C4H14N2O6P2Zn2 (P21/c): theory against experiment

### Volume
| source | value | notes |
|---|---|---|
| r²SCAN+rVV10 | 8.78 Å³/atom | calculated |
| expt. | 9.36 Å³/atom | 293 K, diffraction |